Calculated properties

| compound | symmetry | system | method | result | experimental value |
|---|---|---|---|---|---|
| Co4Ga | I4/m | spins alternating (001) planes | DFT-PBEsol | total magnetic moment per atom 0.00 μ_B/atom | - |
| ordered CdS0.5Se0.5 | #59 | - | DFT-HSE06 | theoretical band gap 0.64 eV | - |
| A15 Nb3Sn | #223 | - | DFT-r2SCAN | cell volume per atom 18.6 Å³/atom | volume 18.42 Å³/atom (diffraction) |
| SiO2 | P6322 | - | DFT-PBEsol | cell volume per atom 16.0 Å³/atom | SiO2 (P3121): volume 12.56 Å³/atom (diffraction) |
| Ta2N | P-31m | +1.5% biaxial strain in the (0001) plane | rSCAN | electronic density of states near the Fermi level (within about 0.2 eV) 0.333 states/eV per atom | - |
| Rh2CuGe | #225 | - | PBEsol+SOC | incompressibility 232 GPa | - |
| V2InN | P63/mmc | on the lattice of Ti2InN | DFT-r2SCAN | electronic density of states near the Fermi level (within about 0.2 eV) 0.880 states/eV per atom | - |
| chalcopyrite CuBSe2 | - | - | DFT-PBEsol | strong-absorption edge at α = 10 × 10⁴ cm⁻¹ 2.436 eV; power reflection coefficient at 589 nm 35.02 %; optical constant n at 589 nm 3.898; imaginary part of the refractive index at 589 nm 0.067; optical constant n at 193 nm 2.593; imaginary part of the refractive index at 193 nm 2.114 | - |